{"compound": "zinc-blende InP", "space_group": "F-43m", "method": "WC", "bulk modulus B [GPa]": 66, "expt.": "bulk modulus 71 GPa (from measured elastic constants)"}
{"compound": "SnPb2SiGe4", "space_group": "Amm2", "system": "neutral tin antisite on the lead site (Sn_Pb), 32-atom supercell", "method": "r2SCAN", "electronic density of states near the Fermi level (within about 0.4 eV) [states/eV per atom]": 0.120}
{"compound": "CdZnSeS", "space_group": "I212121", "system": "arsenic-for-sulfur substitution (As_S), 1 in every 8 substituted", "method": "PET-OMAD-S+D3(BJ) (machine-learned potential)", "energy of substitution [eV]": 2.29}
{"compound": "GeSb2Se2Te2", "space_group": "R3m", "system": "neutral interstitial lithium (Li_i), 28-atom supercell, elemental reference states", "method": "SevenNet-0 (machine-learned potential)", "remark": "doubtful: it includes the strain energy of another functional's geometry", "ΔE_f [eV]": -1.27}